Calculated properties

Crystal  Symmetry  System  Functional  Remark  Result  experiment
LaAu<sub>3</sub>SiAl  No. 10  -  PBE  -  lattice constant a 5.403 Å; lattice constant b 4.465 Å; lattice constant c 5.621 Å; density 10.83 g/cm³; mean distance to the nearest neighbour 2.790 Å; β of the conventional cell 117.4 °  -
BaSrRu2O6  Fm-3m  -0.5% biaxial strain in the (111) plane  SevenNet-0 (machine-learned potential)  -  energy relative to the unstrained cell 0.494 meV/atom; mean in-plane stress, positive in tension -1.219 GPa  -
Ti<sub>2</sub>SrPbO<sub>6</sub>  No. 123  P = 10 GPa  r2SCAN  -  change in volume -4.629 %  -
Cd2MnSeTe2  Imm2  -3% biaxial strain in the (001) plane, other dimensions held  r2SCAN  -  net moment 0.83 μB per atom  -
ordered Mg<sub>0.2</sub>Cd<sub>0.8</sub>O  No. 8  P = 2.5 GPa  PBEsol  -  volume 14.8 Å³ per atom  -
HfVN2  P-3m1  -  AM05  -  density of states at the Fermi level 0.617 states/eV per atom; mean Fermi velocity 2.803 10⁵ m/s; spin polarisation near the Fermi level 23.30 %; largest spin moment on one atom 0.787 μB  -
Pb3S2Se  I4/mmm  +0.5% biaxial strain in the (001) plane  GLLB-SC  -  theoretical smallest direct gap 0.881 eV  -
Mn<sub>3</sub>Sc<sub>3</sub>B  No. 227  -  PBE  -  lattice constant a 12.27 Å  -
Heusler InMnNi<sub>2</sub>  -  -  PBE  -  density of states within about 0.2 eV of the Fermi level 0.690 states/eV per atom; mean Fermi velocity 4.574 10⁵ m/s; spin polarisation near the Fermi level -34.80 %; largest spin moment on one atom 3.582 μB  ordered moment = 3.7 μB (for Mn, 15 K, XMCD)
NbPb<sub>2</sub>ScO<sub>6</sub>  No. 38  under biaxial strain of -1% in the (100) plane  PBE  -  lattice constant a 8.165 Å; lattice constant b 5.830 Å; lattice constant c 5.963 Å; density 7.583 g/cm³; mean distance to the nearest neighbour 2.044 Å; shortest distance from Pb to its first shell of neighbours 2.413 Å  -
HgSrBaAs<sub>2</sub>  No. 156  -  PBEsol  doubtful  density of states within about 0.2 eV of the Fermi level 0.108 states/eV per atom  -
TiCoCl6  R3  -  r2SCAN+rVV10  -  energy of formation -1.58 eV per atom  -
ordered Hf<sub>0.25</sub>Zr<sub>0.75</sub>O<sub>2</sub>  No. 115  [110] axis strained uniaxially by +2%  PBEsol  -  energy relative to the unstrained cell 5.643 meV/atom; uniaxial stress, positive in tension 8.503 GPa  -
alpha-tungsten trioxide  No. 129  -  LDA  -  theoretical band gap 0.52 eV  WO3 (P21/c): band gap = 2.8 eV (n-type)
NbRbSe<sub>3</sub>  No. 38  -  HSEsol  -  theoretical band gap 0.22 eV  -
LaSi2TaO8  I-4m2  -  PBEsol  -  theoretical band gap 3.02 eV  -
SrAl2HfO6  R32  -  LDA  doubtful: it includes the strain energy of another functional's geometry  energy of formation -3.54 eV per atom  -
PbGeO<sub>2</sub>  No. 36  -  LDA  -  mean electron mass 0.32 electron masses  -
ordered WS<sub>0.5</sub>Se<sub>1.5</sub>  No. 156  -  LDA (VWN)  -  theoretical band gap 0.86 eV  -
Fe<sub>3</sub>Zr<sub>2</sub>Ge  No. 194  under biaxial strain of -2.4% in the (0001) plane  LDA  -  strain normal to the (0001) plane 2.110 %  -
CdZn3Se2Te2  Pm  -  Stillinger-Weber (force field)  without LO-TO splitting  top optical phonon 305 cm⁻¹  -
Sr2HfZrO6  P21/c  +0.8% biaxial strain in the (001) plane  r2SCAN  -  volume 13.9 Å³ per atom  -
Ni2AsP2O10  P21/m  -  PBE+U  -  volume 12.2 Å³ per atom  -
Ti5V3Si8  Cmmm  -  r2SCAN  -  longest distance from Si to its first shell of neighbours 2.882 Å  -
hexagonal Na3Sb  P63/mmc  +2.4% biaxial strain in the (11-20) plane  PBEsol  -  lattice constant a 5.385 Å; lattice constant c 9.656 Å; density 2.660 g/cm³; mean distance to the nearest neighbour 3.140 Å; shortest distance from Na to its first shell of neighbours 3.069 Å; longest distance from Na to its first shell of neighbours 3.580 Å  unstrained Na3Sb (Na3As type, P63/mmc): a = 5.355, c = 9.496 Å; unstrained Na3Sb (hexagonal, P63/mmc): density = 2.67 g/cm³ (calculated density)
CrCoF<sub>5</sub>  No. 63  -  PBE+U  -  lattice constant a 3.777 Å; lattice constant b 10.09 Å; lattice constant c 9.740 Å  -
zinc-blende tin carbide  -  -  PBE  -  theoretical smallest direct gap 0.651 eV  -
ordered InSe<sub>0.75</sub>S<sub>0.25</sub>  No. 156  -  rVV10  -  hole mass (harmonic mean over directions) 0.121 m_e  -
NbZrHf<sub>2</sub>O<sub>8</sub>  No. 25  -  PBE  -  volume 11.2 Å³ per atom  -
PdTeSe  No. 156  under biaxial strain of +2% in the (11-20) plane  LDA (VWN)  -  theoretical band gap 0.00 eV  -
Co<sub>6</sub>MgSi<sub>6</sub>  No. 191  in the MgCo<sub>6</sub>Ge<sub>6</sub> lattice  r2SCAN  -  density of states within about 0.4 eV of the Fermi level 0.512 states/eV per atom  -
zirconium monochloride  -  nanosheet, +1.6% in-plane biaxial strain  PET-OMAD-S (machine-learned potential)  without LO-TO splitting  top optical phonon 297 cm⁻¹  -